DFT results

hexagonal diamond Si (space group P63/mmc), +3% biaxial strain in the (10-10) plane by modified Tersoff (force field) → volume 20.9 Å³ per atom [lab value: unstrained Si (Fd-3m): volume 20.02 Å³/atom (diffraction)]
Rh1 Ru1 (space group P-6m2, No. 187) by OFR2 → volume 13.5 Å³ per atom
Mg1 S3 Se3 Zn5 (space group P3m1, No. 156), +2.4% isotropic strain within the (0001) plane by DFT-r2SCAN → volume 22.4 Å³ per atom
MgZn7O8 (space group P3m1), +1.5% biaxial strain in the (0001) plane by MACE-MPA-0 (machine-learned potential) → volume 12.6 Å³ per atom